First-principles data

According to SevenNet-l3i5 (machine-learned potential), LiBiO2 (P63/mmc) (remark: without LO-TO splitting) has a maximum zone-center phonon frequency (no LO-TO splitting) of 814 cm⁻¹.
At the GFN1-xTB (tight binding) level, AlInPAs (R3m, No. 160) (+2% biaxial strain in the (0001) plane) (remark: without LO-TO splitting) shows a maximum zone-center phonon frequency (no LO-TO splitting) of 349 cm⁻¹.
At the PET-OMat-S (machine-learned potential) level, CuNi2Pt (P-6m2, No. 187) (remark: without LO-TO splitting) shows a maximum zone-center phonon frequency (no LO-TO splitting) of 263 cm⁻¹.
According to DFT-PBEsol, rock salt LaAs (Fm-3m, No. 225) (+0.5% uniaxial strain along [110]) (remark: without LO-TO splitting) has a maximum zone-center phonon frequency (no LO-TO splitting) of 131 cm⁻¹.
At the vdW-DF2 level, zinc blende GaSb (remark: without LO-TO splitting) shows a maximum zone-center phonon frequency (no LO-TO splitting) of 182 cm⁻¹. Experimentally, it has a highest zone-centre phonon of 225.6 cm⁻¹ (zinc blende, Raman scattering).
At the DFT-PBEsol level, CsCl-type LiAg (Pm-3m) (remark: without LO-TO splitting) shows a maximum zone-center phonon frequency (no LO-TO splitting) of 340 cm⁻¹.
According to PET-OMat-S (machine-learned potential), IrLaSi3 (I4mm, No. 107) (-3% biaxial strain in the (001) plane) (remark: without LO-TO splitting) has a maximum zone-center phonon frequency (no LO-TO splitting) of 393 cm⁻¹.
According to DFT-PBE, ordered RbCl0.8I0.2 (P4/mmm, No. 123) (remark: without LO-TO splitting) has a maximum zone-center phonon frequency (no LO-TO splitting) of 153 cm⁻¹.
At the GFN1-xTB (tight binding) level, In5ScN6 (R3) (remark: without LO-TO splitting) shows a maximum zone-center phonon frequency (no LO-TO splitting) of 522 cm⁻¹.
At the DFT-PBE level, WTa (Cmmm, No. 65) (-2.4% biaxial strain in the (100) plane) (remark: without LO-TO splitting) shows a maximum zone-center phonon frequency (no LO-TO splitting) of 203 cm⁻¹.
According to rev-vdW-DF2, 2H-MoTe2 (P63/mmc) (+2% biaxial strain in the (0001) plane, other dimensions held) (remark: without LO-TO splitting) has a maximum zone-center phonon frequency (no LO-TO splitting) of 280 cm⁻¹. As measured, unstrained MoTe2 (P63/mmc) has a highest zone-centre phonon of 290 cm⁻¹ (micro-Raman).
According to DFT-PBEsol, VGaMg2P4 (I-4, No. 82) (+2% biaxial strain in the (100) plane) (remark: without LO-TO splitting) has a maximum zone-center phonon frequency (no LO-TO splitting) of 415 cm⁻¹.
According to DFT-PBE, PbNiC (F-43m, No. 216) (remark: without LO-TO splitting) has a maximum zone-center phonon frequency (no LO-TO splitting) of 197 cm⁻¹.
At the MACE-MPA-0 (machine-learned potential) level, Mn2LiNaS4 (Pm, No. 6) (remark: without LO-TO splitting) shows a maximum zone-center phonon frequency (no LO-TO splitting) of 437 cm⁻¹.
At the DFT-PBE level, AlInO3 (P63/mmc, No. 194) (on the lattice of InGaO3) (remark: without LO-TO splitting) shows a maximum zone-center phonon frequency (no LO-TO splitting) of 674 cm⁻¹.
At the DFT (r2SCAN) level, W2C (Pbcn, No. 60) (remark: without LO-TO splitting) shows a maximum zone-center phonon frequency (no LO-TO splitting) of 736 cm⁻¹.
At the DFT-PBE level, Sc4InN5 (R-3m) (remark: without LO-TO splitting) shows a maximum zone-center phonon frequency (no LO-TO splitting) of 625 cm⁻¹.
At the PET-OMat-S (machine-learned potential) level, PtK2Br4 (P4/mmm, No. 123) (+0.8% biaxial strain in the (001) plane) (remark: without LO-TO splitting) shows a maximum zone-center phonon frequency (no LO-TO splitting) of 220 cm⁻¹. In experiments on unstrained PtK2Br4 (P4/mmm), the highest zone-centre phonon is 232 cm⁻¹ (powder, far-infrared transmission).
At the PET-OMat-S (machine-learned potential) level, rock salt TaC (remark: without LO-TO splitting) shows a maximum zone-center phonon frequency (no LO-TO splitting) of 518 cm⁻¹.
According to PET-OMat-S (machine-learned potential), AlFeLa2O6 (P4/mmm, No. 123) (remark: without LO-TO splitting) has a maximum zone-center phonon frequency (no LO-TO splitting) of 679 cm⁻¹.
According to DFT-PBE, tetragonal LaOCl (P4/nmm, No. 129) (-3% biaxial strain in the (001) plane) (remark: without LO-TO splitting) has a maximum zone-center phonon frequency (no LO-TO splitting) of 475 cm⁻¹.
According to DFT-PBEsol, AlNbTiC (P-6m2, No. 187) (+3% uniaxial strain along [0001]) (remark: without LO-TO splitting) has a maximum zone-center phonon frequency (no LO-TO splitting) of 658 cm⁻¹.
According to DFT-PBE, ZnCaF4 (P4/mmm, No. 123) (remark: without LO-TO splitting) has a maximum zone-center phonon frequency (no LO-TO splitting) of 415 cm⁻¹. Experiment gives ZnCaF4 (scheelite, I41/a) a highest zone-centre phonon of 474 cm⁻¹ (single crystal, 300 K, Raman scattering).
At the MACE-MPA-0 (machine-learned potential) level, LaTm (P-6m2, No. 187) (remark: without LO-TO splitting) shows a maximum zone-center phonon frequency (no LO-TO splitting) of 48 cm⁻¹.
According to rigid-ion Morse (force field), Cu2O (Pn-3m, No. 224) (+2.4% biaxial strain in the (111) plane, other dimensions held) (remark: without LO-TO splitting) has a maximum zone-center phonon frequency (no LO-TO splitting) of 615 cm⁻¹. In the lab, unstrained Cu2O (Pn-3m) shows a highest zone-centre phonon of 79 meV (Γ4- (Γ15-) mode).
At the PET-MAD-S 1.6 (machine-learned potential) level, TiSi2O6 (C2) (remark: without LO-TO splitting) shows a maximum zone-center phonon frequency (no LO-TO splitting) of 1059 cm⁻¹.
At the PET-MAD-S 1.6+D3(BJ) (machine-learned potential) level, GaIn3Se3S (P3m1, No. 156) (+3% biaxial strain in the (0001) plane, other dimensions held) (remark: without LO-TO splitting) shows a maximum zone-center phonon frequency (no LO-TO splitting) of 269 cm⁻¹.
At the PW91 level, Sr2CP2Cl2 (C2/m) (remark: without LO-TO splitting) shows a maximum zone-center phonon frequency (no LO-TO splitting) of 1276 cm⁻¹.
At the MACE-MPA-0 (machine-learned potential) level, PtPdSi2 (P21/m, No. 11) (remark: without LO-TO splitting) shows a maximum zone-center phonon frequency (no LO-TO splitting) of 349 cm⁻¹.
According to DFT-PBE, Al2W3Ti3C4 (P-3m1, No. 164) (remark: without LO-TO splitting) has a maximum zone-center phonon frequency (no LO-TO splitting) of 707 cm⁻¹.
According to PET-OMAD-S (machine-learned potential), Pb2LiCsBr6 (P4/mmm, No. 123) (remark: without LO-TO splitting) has a maximum zone-center phonon frequency (no LO-TO splitting) of 165 cm⁻¹.
According to PET-OMat-S (machine-learned potential), TiCe (R-3m, No. 166) (remark: without LO-TO splitting) has a maximum zone-center phonon frequency (no LO-TO splitting) of 139 cm⁻¹.